Calculated properties

Ga4BiAs2Sb (Pmm2)
functional: vdW-DF
atomic volume: 29.8 A^3/atom

MgPd$_2$Ti (P4/mmm)
functional: r²SCAN
average Fermi velocity: 3.694 10⁵ m/s

monoclinic WNiO$_4$, -1.5% uniaxial deformation along [001]
functional: GGA-PBEsol
remark: doubtful
directionally averaged hole effective mass (harmonic mean): 1.044 mₑ

theta-Fe$_3$C, -2% uniaxial deformation along [001]
functional: RPBE
net magnetization: 1.43 μB/atom
experiment: unstrained Fe3C (cementite, Pnma): saturation moment per atom 1.2 μB (291 K, average per Fe atom at 18 C)

orthorhombic CrYO$_3$, under +1.2% shear between [100] and [001]
functional: PBE+U
remark: not the ground state
largest atomic spin magnetic moment: 2.914 Bohr magnetons
experiment: unstrained CrYO3 (orthorhombic perovskite, Pnma): ordered moment 2.45 μB (for Cr, 12 K, neutron powder diffraction)

NbSe$_2$F (Amm2)
functional: GGA-PBE
formation energy: -1.20 eV per atom

TiSiSe$_2$ (Pmm2)
functional: rev-vdW-DF2
crystallographic density D$_x$: 4.809 g/cc
nearest-neighbor distance averaged over all atoms: 2.602 Å
unit-cell parameter a: 3.501 Å
unit-cell parameter b: 3.562 Å
lattice parameter c: 6.477 Å
Se-site bond distance averaged over the first neighbor shell: 2.622 Å

Mn5Si3-type Zr5Si3 (P63/mcm)
functional: LDA
D(E) averaged from about 0.4 eV below to about 0.4 eV above E$_F$: 0.508 states/eV per atom

Ru$_2$CaSrO$_6$ (I$\bar{4}$2m)
functional: GGA-PBEsol
net magnetization: 0.31 μB/atom

Sr₂AgCrO₄ (P4/mmm)
functional: revPBE
remark: not the ground state
net magnetization: 0.49 μB/atom

PtMoS$_4$ (P$\bar{3}$m1)
functional: GGA-PBE
remark: doubtful: it includes the strain energy of another functional's geometry
formation energy: -0.28 eV per atom

Cu$_2$LiNaSe$_2$ (P4mm), +3% uniaxial deformation along [001]
functional: GW (G₀W₀@PBE)
calculated minimum direct band gap: 0.797 eV

ZrHfSe$_4$, ultrathin sheet, uniaxial Δa/a$_0$ = +3%, with a the shortest lattice vector
functional: LDA
ionisation energy: 5.68 eV

GaCd$_2$CuS$_4$ (I$\bar{4}$2m), -3.6% (100) biaxial strain
functional: PET-MAD-S 1.6 (machine-learned potential)
energy relative to the unstrained structure: 12.49 meV atom⁻¹
average in-plane normal stress (+ tensile, − compressive): -2.605 GPa

In$_8$CuAu (C222)
functional: GGA-PBEsol
atomic volume: 23.3 A^3/atom

AlBAsSb (R3m), +1.5% (0001) biaxial strain
functional: r²SCAN
atomic volume: 21.8 A^3/atom

VTiO$_4$ (Cmmm), -3% [010] uniaxial strain, lateral dimensions fixed
functional: GGA-PBE
net magnetization: 0.17 μB/atom

GaAl$_2$Au$_3$Se$_6$ (Cm)
functional: PET-OMat-S (machine-learned potential)
atomic volume: 26.6 A^3/atom

SnCu$_3$Ag$_3$Sb (Pmm2), -1% (001) biaxial strain
functional: PET-OMAD-S (machine-learned potential)
atomic volume: 16.3 A^3/atom

SnGe$_3$Se$_4$ (Cmmm)
functional: PET-OMAD-S (machine-learned potential)
remark: without LO-TO splitting
highest-frequency Γ mode without LO–TO splitting: 162 cm⁻¹

PbSnSeTe (R3m)
functional: GGA-PBE
calculated energy band gap: 0.20 eV

AlInN$_2$ (P$\bar{4}$m2)
functional: GGA-PBEsol
crystallographic density D$_x$: 5.520 g/cc
nearest-neighbor distance averaged over all atoms: 1.975 Å
unit-cell parameter a: 3.296 Å
lattice parameter c: 4.703 Å
shortest distance between indium and a neighbouring atom: 2.140 Å

TaVN2 (Pmm2), -3% uniaxial strain along [100]
functional: PET-OMAD-S (machine-learned potential)
min. optical phonon freq. at Γ (imag. as negative): 244.7 cm⁻¹

PbAlLa (I4$_1$md)
functional: GGA-PBE
D(E) averaged from about 0.2 eV below to about 0.2 eV above E$_F$: 0.464 states/eV per atom

CdHgTe2 (P-6m2), at 0.5 GPa
functional: LDA
atomic volume: 32.2 A^3/atom

MoSiC$_2$ (P3m1), -1.5% (0001) biaxial strain
functional: GGA-PBE
D(E) averaged from about 0.2 eV below to about 0.2 eV above E$_F$: 0.427 states/eV per atom
energy relative to the unstrained structure: 6.550 meV atom⁻¹
average in-plane normal stress (+ tensile, − compressive): -6.131 GPa

NbWAs₂P₂ (Cm), ε_[001] = +1.5%, uniaxial
functional: GGA-PBEsol
atomic volume: 16.3 A^3/atom

Zr$_7$P$_4$O$_8$ (P$\bar{1}$), +1.5% uniaxial deformation along [010]
functional: r²SCAN
atomic volume: 16.3 A^3/atom

Al$_4$GaInAs$_6$ (C222), +2.4% (001) biaxial strain
functional: LDA
CBM effective mass: 0.06 mₑ

Hf$_2$LaNaO$_6$ (Imm2)
functional: SevenNet-0 (machine-learned potential)
formation energy: -3.32 eV per atom

MoSi2-type Al$_2$Os, +0.8% (001) biaxial strain
functional: GGA-PBEsol
atomic volume: 13.9 A^3/atom

Ca$_2$SrF$_6$ (I4/mmm), +1% (001) biaxial strain
functional: GGA-PBE
CBM effective mass: 0.56 mₑ